Simulation summary

When the decomposition of SiCl2* to SiCl* and Cl* on the Sc/Si-terminated (010) surface of ScSi indexed with c < a < b is calculated with rev-vdW-DF2 (remark: this method missed its lab check; the barrier may be far too high, as the path may not begin at the reactant's lowest pose; only an estimate, as no saddle converged), the activation barrier from the adsorbed reactant is 0.65 eV and the energy of the transition state relative to the gas-phase reactant is -2.59 eV.
When dissociative electron capture by gaseous TeOBr to give TeBr + O⁻ is calculated with CCSD(T)//ωB97X-D3(BJ) (remark: not checked against measurements), the thermochemical threshold energy at 0 K is 2.16 eV.
When the reaction Mg-O + H2O → Mg-OH + H-O of one molecule with one Mg-O bond in amorphous MgSiO3 (at one 1.99 Å bond picked as typical, with the attacked Mg bonded to 5 O, and the leaving O to 1 Si and 2 Mg at angles of 121° and 145° to the bond, with the molecule beside it, before it reacts) is calculated with r2SCAN+rVV10 (remark: a learned potential made the glass; other bonds change too), the distance from the attacked Mg to the leaving O is 2.05 Å, the distance from the attacked Mg to the molecule's O is 3.42 Å, the distance from the molecule's O to the transferred H is 0.99 Å and the distance from the leaving O to the transferred H is 1.80 Å.
We ran ωB97M-V//ωB97X-D3(BJ) on the gas-phase dissociation AsH2(NCO)⁻ → AsH2 + NCO⁻ (remark: not checked against measurements) and found that its dissociation energy at 0 K is 0.35 eV.
When a surface Ti atom (bonded to 5 N, and to P of the adsorbate; 0.1 Å below the adsorbate-free surface's top heavy atom) beside intact adsorbed PH3 on pristine TiN(100) (adsorbate coverage of 0.86 per nm²) is calculated with PBEsol ΔSCF on r2SCAN+rVV10 geometries (remark: its lab check passed, but had no case like this), the core-level Ti 2p3/2 binding-energy shift (relative to the substrate's own line) is -0.01 eV.
We ran r2SCAN+rVV10 on the band of the symmetric Si-C stretch of CH3 bonded to Si (mixed with the bend of NH bonded to two Si; one mode per cell) at the reacting site after the step N-H* + SiMe3(NMe2) → N-SiMe3* + HNMe2 on (101) facet of SiO2 (α-cristobalite) terminated by NH2 at an areal density of 4.9 nm⁻² (A_cell = 1.6 nm²) (remark: one of several forms of this termination; the product may have lower forms; less sure, as it couples to atoms that were held) and found that its share of the named motion in the band is 56 %.
We ran LAK on r2SCAN geometries on an O atom (bonded to 1 In, 1 Ga and 2 Zn; 3.83 Å from the defect) at interstitial H (charge -1; as a hydroxyl; nearest metals Zn at 2.3 Å, Zn at 2.4 Å, Ga at 2.5 Å, In at 2.7 Å and In at 3.0 Å) in amorphous In-Ga-Zn oxide (In:Ga:Zn = 1:2:1) (remark: such values missed their lab check; a learned potential made the glass; metals trap two of the electrons, and in HSE06 such forms are almost never as stable as charge +1) and found that its quadrupole coupling C_Q of ¹⁷O is 3.39 MHz.
When adsorbed CO2 on the Si-terminated (011) facet of PtSi (axes chosen so that b < a < c) is calculated with RPBE//rev-vdW-DF2 (remark: the same calculation in rev-vdW-DF2 missed its lab check), the adsorption energy (negative if bound) is -0.01 eV and the formation energy (against H2O(g), CH4(g) and H2(g)) is 2.01 eV.
When the reaction Si-N + NH3 → Si-NH2 + H-N of one molecule with one Si-N bond in hydrogenated silicon nitride glass (SiN:H, H atomic fraction 20%) represented by Si44N62H26 (for one 1.71 Å Si–N linkage taken as typical, its target Si having 4 bonds to N and its leaving N bridging 3 Si at 111° and 131° to the linkage, computed before adding the molecule) is calculated with r2SCAN+rVV10 (remark: the glass is a bond-switching model), the Bader charge of the attacked Si is 3.09 e and the Bader charge of the leaving N is -2.32 e.
We ran r2SCAN on HSE06 geometries on the Si_Hf–V_O pair in monoclinic hafnia (+1 charge state, spin-1/2, at the O site with 3 Hf neighbors at an average distance of 2.08 Å, near-C1 symmetry) (remark: this charge is never the stable one) and found that its net spin on all the Hf atoms is 0.64 electrons, its net spin on all the O atoms is 0.35 electrons and its net spin on all the Si atoms is 0.01 electrons.
When an isolated pair of neutral Co and Cu atoms (lowest electronic state found, relative to the separate atoms) is calculated with scalar-relativistic ωB97M-V (remark: not checked against measurements), the interaction energy (0.25 Å apart) is 8298.5 eV, the interaction energy (0.3 Å apart) is 5369.5 eV, the interaction energy (0.35 Å apart) is 3671.6 eV, the interaction energy (0.4 Å apart) is 2529.8 eV, the interaction energy (0.45 Å apart) is 1728.0 eV and the interaction energy (0.5 Å apart) is 1206.7 eV.
We ran LAK on r2SCAN geometries on an O atom (bonded to 3 Ga; 3.22 Å from the defect) at an O vacancy (charge 0; the missing O was bonded to 4 Ga; nearest metals Ga at 1.3 Å, Ga at 1.6 Å, Ga at 2.3 Å, Ga at 2.3 Å and Ga at 3.4 Å) in indium gallium oxide (amorphous, 1 In per 5 Ga) (remark: such values missed their lab check; a learned potential made the glass) and found that its quadrupole coupling C_Q of ¹⁷O is 5.50 MHz.
When Sr_Ga in GaAs (gallium arsenide) (at the chemical-potential limit giving the lowest formation energy, Δμ(Sr) = -2.41 eV, Δμ(Ga) = -0.72 eV (elemental references)) is calculated with r2SCAN with HSE06 band edges + a polaron self-interaction correction (remark: not converged with the cell's size; not checked against measurements), the formation energy with Fermi level at valence band top (charge 0) is 2.87 eV.
When a top Zn atom (originally bonded to 4 F and 1 O) carrying 1 Cl (the surface has 1 F fewer) on fluorinated ZnO(10-10) in the wurtzite structure, 11.9×10¹⁴ F/cm² (A = 1.34 nm² per surface cell) is calculated with r2SCAN+rVV10 (remark: the surface is metastable, as it has a lower form), the Bader charge of the Zn atom is 1.37 e, the outward displacement of the Zn atom is 0.04 Å, the length of the Zn atom's shortest bond to the surface is 1.94 Å and the number of the Zn atom's remaining bonds to the surface is 4.
We ran r2SCAN on r2SCAN+rVV10 geometries on the reaction Si-C + H2 → Si-H + H-C of one molecule with one Si-C bond in a-SiOCN containing 11 at.% H (Si40O40N18C10H14 cell) (Si–C scission at a site chosen as representative, 1.84 Å bond, target Si bound to 1 O, 2 N and 1 C, leaving-group C to 2 H and 2 Si at 106°, 113° and 114° to the cleaved bond) (remark: barely checked against measurements; the glass is a bond-switching model; other bonds change too; probably about 0.2 eV too low, to judge by coupled cluster on molecules) and found that its transition-state energy (relative to the free gas and the empty glass) is 3.33 eV and its activation barrier (from the molecule's lowest state beside the bond) is 3.38 eV.
When a free-standing (-111) slab of monoclinic (P21/c) ZrO2 with 5 cation layers (under -3% biaxial strain, clean surfaces) is calculated with one-shot HSE06 on r2SCAN+rVV10 orbitals and geometries (remark: this method missed its lab check; the k-mesh can miss a band edge), the ionisation energy (from the bulk band edge, mean of both faces) is 8.24 eV.
We ran scalar-relativistic ωB97M-V on the isolated neutral Y–Zr diatomic system (lowest-energy state found, classical scattering from the repulsive branch, as a function of c.m. collision energy) (remark: not checked against measurements) and found that its momentum-transfer cross section (at 100 eV) is 4.91 Å², its momentum-transfer cross section (at 300 eV) is 3.11 Å², its momentum-transfer cross section (at 1000 eV) is 1.66 Å² and its momentum-transfer cross section (at 3000 eV) is 0.859 Å².
We ran CCSD(T)//ωB97X-D3(BJ) on the gas-phase reaction IrCl(CO)3 + N2H4 → Ir(NH2NH)(CO)3 + HCl (remark: the same calculation in ωB97M-V missed its lab check on transition metals' reaction enthalpies) and found that its reaction enthalpy at 298 K is 75.9 kJ/mol.
When an In atom (neighbours O at 2.07, 2.14, 2.17 and 2.17 Å; nearest metal In at 3.02 Å; 2.03 Å from the defect) with the most spin in its sphere at an O vacancy (charge +1; the missing O was bonded to 3 In; nearest metals In at 2.0 Å, In at 2.2 Å, In at 2.3 Å, Ga at 3.3 Å and Ga at 3.7 Å) in amorphous InGaZnO4 with a low mass density of 4.75 g cm⁻³ is calculated with r²SCAN (remark: a learned potential made the glass; this form is never the stable one in HSE06), the net s spin on the atom (in its PAW sphere) is 0.086 electrons, the net p spin on the atom (in its PAW sphere) is 0.049 electrons and the net d spin on the atom (in its PAW sphere) is 0.012 electrons.
When perovskite NdLuO3 (stress-free, space group Pnma, pseudocubic axes a ≤ b ≤ c) is calculated with GGA-PBEsol (remark: not checked against measurements), the mean bond angle at the anions that join octahedra is 140.2 degrees and the largest deviation of a cell angle from 90° is 2.5 degrees.
When Be-doped Al0.75Sc0.25N in the planar-constrained layered hexagonal phase (6.25% cation substitution, compensating vacancies at 2.08% of N sites) (fully relaxed, single Al33Sc12Be3N47 SQS) is calculated with GGA-PBEsol (remark: not checked against measurements), the energy relative to the wurtzite phase is 81.7 meV per formula unit.
We ran PBE0-D3(BJ)//ωB97X-D3(BJ) on the gas-phase dissociation Ta(NtBu)H2 → TaH2 + NtBu (remark: not checked against measurements; a ground state's spin is unsure) and found that its bond dissociation energy at 0 K is 6.23 eV.
We ran HSE06 on r2SCAN+rVV10 geometries on wurtzite-structure AlN alloyed with Sc at 16.7% cation-site occupancy, Sc atoms filling entire columns along c (stress-free Al40Sc8N48 supercell, lowest-barrier unconstrained polarization reversal pathway found in 48 f.u.) (remark: not checked against measurements) and found that its switching barrier is 78.7 meV per formula unit.
When gaseous C2F5CH2OH (name: 2,2,3,3,3-pentafluoro-1-propanol) is calculated with ωB97M-V//ωB97X-D3(BJ), the vertical ionization energy is 11.54 eV and the adiabatic ionization energy is 10.82 eV.
When the recoil ejection of SiCl from the surface of Si(100)-(2×1), with one H on each dimer atom, then modified (H replaced by Cl: 5.1 per nm²) (kick along the outward normal to the group SiCl as a whole, which has 3 Si-Si bonds to the surface and whose Si lies 1.93 Å below the highest atom, 1.18 nm² cell at 0 K, one trajectory after a recoil of 9.554 eV) is calculated with r2SCAN molecular dynamics, the kinetic energy of the SiCl along the normal (at 9.71 fs) is 8.58 eV, the kinetic energy of the SiCl along the normal (at 20.17 fs) is 6.46 eV, the kinetic energy of the SiCl along the normal (at 33.78 fs) is 3.98 eV, the kinetic energy of the SiCl along the normal (at 49.14 fs) is 2.61 eV, the kinetic energy of the SiCl along the normal (at 68.94 fs) is 1.78 eV and the kinetic energy of the SiCl along the normal (at 93.14 fs) is 1.12 eV.
When the reaction Ni(iPr-dad)2(g) + 2 SiH4(g) → NiSi2(s) + 4 CH3CN(g) + 4 C2H4(g) + 6 H2(g) (iPr-dad: 1,4-diisopropyl-1,4-diazabutadiene) is calculated with optB88-vdW//rev-vdW-DF2 (remark: this method missed its lab check, putting depositions too far uphill), the electronic reaction energy is 5.94 eV, the reaction free energy with each gas at 1 bar (200 °C) is -3.23 eV, the reaction free energy with each gas at 1 bar (300 °C) is -4.88 eV and the reaction free energy with each gas at 1 bar (400 °C) is -6.54 eV.
When a Zn atom (neighbours O at 1.96, 2.02 and 2.03 Å; H at 1.66 Å; nearest metal Zn at 2.83 Å; 1.66 Å from the defect) at an O vacancy holding one H (charge +1; as H on metal; the missing O was bonded to 4 Zn; nearest metals Zn at 2.0 Å, Zn at 2.1 Å, Zn at 2.2 Å, Zn at 2.6 Å and Zn at 3.6 Å) in indium zinc oxide (amorphous, 1 In per 5 Zn) is calculated with HSE06 ΔSCF on r2SCAN geometries (remark: not checked against measurements; a learned potential made the glass; includes a lasting rearrangement of the glass; without the cell's charged background, about 0.2 eV higher per unit of positive charge), the core-level Zn 2p binding-energy shift (relative to its element's mean in the defect-free film) is 0.32 eV.
We ran r²SCAN on hcp Pb in P63/mmc (remark: the lattice has imaginary phonons at 295 K in one or more functionals) and found that its lattice constant a is 3.5046 Å and its lattice constant c is 5.8273 Å. When it is measured, a = 3.48, c = 5.59 Å (diffraction).
When gaseous PMe2(iPr) (name: isopropyldimethylphosphine) is calculated with ωB97X-D3(BJ), the zero-point energy is 4.653 eV.
When perovskite AgNbO3 (stress-free, space group P21/c, pseudocubic axes a ≤ b ≤ c) is calculated with LDA (remark: this method missed its lab check), the lattice constant a is 3.863 Å, the lattice constant b is 3.863 Å, the lattice constant c is 3.909 Å and the volume per formula unit is 58.26 Å³.
We ran HSE on a Si dangling bond (backed by two Ge and one Si) with Al in place of the Si near the interface of HfO2/SiO2 on Si0.75Ge0.25(001) strained to Si (0.6 Å into the Si0.75Ge0.25 from interface 4, the lower (001) face of Si0.75Ge0.25 against SiO2) (remark: one site in one model; shallow levels aren't counted; the defect moves or rebonds away from this site) and found that its stable charge with the Fermi level at the VBM of Si0.75Ge0.25 is 0.00 e and its stable charge with the Fermi level at the CBM of Si0.75Ge0.25 is -2 e.
When the gas-phase reaction [Ga(NMe2)]2 → 2 Ga(NMe2) is calculated with CCSD(T)//PBE0-D3(BJ) (remark: not checked against measurements), the dissociation enthalpy at 298 K is 89.2 kJ/mol.